chromium niobium oxide (CrNb5O6) (space group P4/mmm) | PBEsol | V/N 12 Å^3/atom
Cr3Si-type Nb3Os | r²SCAN | V/N 17 Å^3/atom [experiment: volume = 16.79 Å³/atom (diffraction)]